O6 Si2 Ti1 (C222, #21), -2.4% uniaxial strain along [010]
functional: HSEsol
calculated band gap: 5.88 eV

Al2 Eu1 Si2 (P-3m1, #164), +1.5% uniaxial strain along [0001], other dimensions held
functional: GGA-PBE
net magnetic moment: 1.38 μB/atom
experimental value: unstrained Al2 Eu1 Si2 (P-3m1): saturation moment per atom 1.4 μB (single crystal, in a saturating field, 2 K, SQUID magnetisation)